First-principles data

Crystal  Symmetry  System  Functional  Remark  Calculated smallest valence-to-conduction band gap at the same k-point [eV]  measured
BaSnO2  Pma2, no. 28  same cell size and shape as PbSnO2  rev-vdW-DF2  -  1.987  -
ordered PbHf0.5Ti0.5O3  Fm-3m, no. 225  uniaxially strained by +2.4% along [110]  HSE03  -  3.233  -
Ruddlesden-Popper Sr2SnO4  I4/mmm, no. 139  biaxially strained by +2% in the (001) plane, cell otherwise fixed  HSE06@PBE  -  4.521  unstrained Sr2SnO4 (Cmce): optical gap = 4.6 eV (roughly, at an unstated temperature, by optical absorption)
ordered Ga1.5Al0.5O3  R32, no. 155  same cell size and shape as In3AlO6  GGA-PBEsol  -  1.438  Ga1.5Al0.5O3 (alloy, monoclinic beta, C2/m): band gap = 5.15 eV (film, XPS energy loss onset)
RbCdBr3  P6_3mc, no. 186  -  PBE0  -  4.490  -
RbH2PO3Te  Cm, no. 8  -  PBE0@PBE  -  4.729  -
ordered CdSe0.25Te0.75  Pmm2, no. 25  -  r2SCAN+rVV10  -  0.997  -
LiF  Fm-3m  +1.6% uniaxial strain along [001]  HSE06@PBE  -  11.37  unstrained LiF (Fm-3m): band gap = 14.0 eV
InGaAlN3  P3m1  -  GGA-PBE  -  0.788  -
BN  F-43m, no. 216  uniaxially strained by +3% along [111]  PBE+D4  -  7.889  BN (hexagonal (layered), P63/mmc): smallest direct gap = 6.42 eV (film, 300 K, photocurrent excitation spectroscopy)
antifluorite Mg2Ge  -  -  GW (G0W0@PBE)  -  1.578  smallest direct gap = 1.64 eV (antifluorite, E0 transition at k = 0, tentative assignment, electroreflectance)
Ga2InN3  P3m1  -  HSE  -  1.591  -
ordered In0.5Ga0.5Se  -  two-dimensional crystal  HSE06@PBE  -  2.324  -
Ga2ScN3  P63mc  -  GW (G0W0@PBE)  -  3.042  -
ordered Mg0.4Zn0.6S0.8Se0.2  R3m, no. 160  -  HSE  -  2.924  -
SnO  -  sheet, -1% biaxial strain in its plane  DFT-LDA  -  2.732  -
cubic LaAlO3  Pm-3m  -2% biaxial strain in the (111) plane  HSE06@PBE  -  5.257  unstrained LaAlO3 (R-3c): band gap = 5.6 eV (single crystal, optical measurement)
ordered CuGa0.5Al0.5O2  P-3m1, no. 164  -  PW91  -  2.186  -
ordered Hf0.25Zr0.25Ti0.5O2  Cmm2, no. 35  [100] axis strained by +1%, remaining dimensions unchanged  MS2  -  2.771  -
Sn3N4  I-43d, no. 220  -  HSE06@PBE  -  1.045  Sn3N4 (γ, spinel, Fd-3m): band gap = 1.55 eV
ordered Si0.5Ge0.5  P3m1, no. 156  at 3 GPa  PBE0  -  2.317  -
WSSe  -  two-dimensional crystal  HSE06@PBE  -  2.416  -
Al3BSb2As2  Pmm2, no. 25  -  HSE  doubtful: the step to a band edge, which was taken from another method's bands, may not hold here  0.678  -
SnGeSi2O8  P1  +1% biaxial strain in the (001) plane  HSE06@PBE  -  4.902  -